* Ba2AuP in Fm-3m, (111) slab: r2SCAN+rVV10 γ_surf 0.7 J/m2
* Ge3Ir2Te3 in R-3: HSE computed bandgap energy 0.9 eV
* Cs3AuBr in Ama2, (031) surface: r2SCAN+rVV10 γ_surf 0.2 J/m2
* ScMgSb in P4/nmm: r²SCAN ρ 4.57 g/cm3, energy relative to competing phases 104 meV/atom, E_coh 3.40 eV/atom, total DOS at the Fermi energy 0.37 per eV per atom
* La2ZnO4 in Pnma: DD-r2SCANH with spin-orbit coupling excess of the smallest direct bandgap over the fundamental bandgap at the DD-r2SCANH level 0.04 eV
* NbVO5 in P4/n: a learned potential, harmonic, on a structure that the potential relaxed and DFT didn't MLIP-predicted lowest ω_opt(Γ) (< 0 if imaginary) 77 cm^-1, highest zone-centre mode wavenumber from an ML force field neglecting LO/TO splitting 982 cm^-1, lowest phonon frequency at cell-doubling wavevectors from a machine-learning potential (negative if imaginary) 64 cm^-1, MLIP minimum phonon frequency ω_min (negative if imaginary, otherwise 0) 0 cm^-1, highest phonon frequency from a machine-learned interatomic potential 1036 cm^-1, MLIP-predicted mean phonon wavenumber 398 cm^-1
* ScTiN2 in R-3m: r²SCAN total magnetic moment per atom 0.0 Bohr magnetons per atom
* Cd2AsI in Pbam: HSE06+D3 volume 30 Å³/atom
* LaOSe in P2_1/c: r²SCAN volume 22 Å³/atom
* Cu2In2SnS5 in P1: r2SCAN+rVV10 total magnetic moment per atom 0.0 Bohr magnetons per atom
* LaNiO3 in R-3c: r²SCAN bulk modulus 186 GPa [expt.: bulk modulus = 188 GPa (powder, room-temperature measurement)]
* CuBe2AlTe4 in I-42m: r2SCAN+rVV10 ΔH_f -0.4 eV/atom